Rb2Cu2TiS4 (P42/mcm); HSEsol; mean atomic volume: 22.5 Å³ per atom; vs measured: volume 22.95 Å³/atom (153 K, diffraction)
calcium tantalum oxynitride (CaTaO2N) (Pmc21); PBE0; calculated direct gap Eg^dir: 3.56 eV; vs measured: CaTaO2N (perovskite, Pnma): band gap 2.4 eV